Computed values

Cd₃Se₄Zn in P-43m by DD-RSH-CAM -> calculated band gap 1.9 eV
LaScCu2O2Te2 in P4mm by DFT (PBEsol) -> calculated band gap 0.4 eV
PbSiO4 in I-4 by HSE06 hybrid DFT -> formation energy -1.7 eV per atom
Ga₃In₂P₄Sb in R3m, +0.8% biaxial strain in the (0001) plane by PET-MAD-S 1.6 (machine-learned potential) -> volume 24 Å³ per atom
B₄V₃ in Immm by r2SCAN meta-GGA -> lattice constant a 2.968 Å, lattice constant b 3.025 Å, lattice constant c 13.15 Å, density 5.513 g/cm³, mean distance to the nearest neighbour 1.951 Å [experimental value: a = 2.982, b = 3.06, c = 13.225 Å (295 K, diffraction, on the paper's own axes), density = 5.46 g/cm³ (X-ray)]
AgSb in Fm-3m by PET-OMAD-S (machine-learned potential) -> volume 23 Å³ per atom
Al₃BPSb₃ in R3m by HSE12s -> density of states within about 0.2 eV of the Fermi level 0.061 states/eV per atom
Sn2TiS3Se3 in P3m1 by r2SCAN+rVV10 -> bulk modulus 36 GPa